Calculated properties

Hf4CN3 (space group R-3m) was studied in a learned potential, at 300 K with vibrations, on a structure that the potential relaxed and DFT didn't, where its vibrationally corrected equilibrium volume at 300 K (machine learning interatomic potential) equals 11.88 A^3/atom. AgZn2GaSe4 (space group I-42m) was studied in a learned potential, at 300 K with vibrations, on a structure that the potential relaxed and DFT didn't, where its vibrationally corrected equilibrium volume at 300 K (machine learning interatomic potential) equals 23.52 A^3/atom. Within a learned potential, at 300 K with vibrations, on a structure that the potential relaxed and DFT didn't, AlSb (space group F-43m) is found to have a vibrationally corrected equilibrium volume at 300 K (machine learning interatomic potential) of 28.94 A^3/atom. Experiment gives it a volume of 28.86 Å³/atom (diffraction). cubic spinel ZnIn2O4 was studied in a learned potential, at 300 K with vibrations, on a structure that the potential relaxed and DFT didn't, where its vibrationally corrected equilibrium volume at 300 K (machine learning interatomic potential) equals 12.62 A^3/atom. Within a learned potential, at 300 K with vibrations, on a structure that the potential relaxed and DFT didn't, spinel ZnCr2O4 is found to have a vibrationally corrected equilibrium volume at 300 K (machine learning interatomic potential) of 10.33 A^3/atom. Experimentally, it has a volume of 10.32 Å³/atom (298 K, diffraction). Hg2CdS3 (space group Cc) was studied in a learned potential, at 300 K with vibrations, on a structure that the potential relaxed and DFT didn't, where its vibrationally corrected equilibrium volume at 300 K (machine learning interatomic potential) equals 24.96 A^3/atom. Within a learned potential, at 300 K with vibrations, on a structure that the potential relaxed and DFT didn't, Ba2MnTe3 (space group Pnma) is found to have a vibrationally corrected equilibrium volume at 300 K (machine learning interatomic potential) of 36.45 A^3/atom. Experimentally, it has a volume of 36.36 Å³/atom (diffraction). Within a learned potential, at 300 K with vibrations, on a structure that the potential relaxed and DFT didn't, CoTeO4 (space group P21/c) is found to have a vibrationally corrected equilibrium volume at 300 K (machine learning interatomic potential) of 11.08 A^3/atom.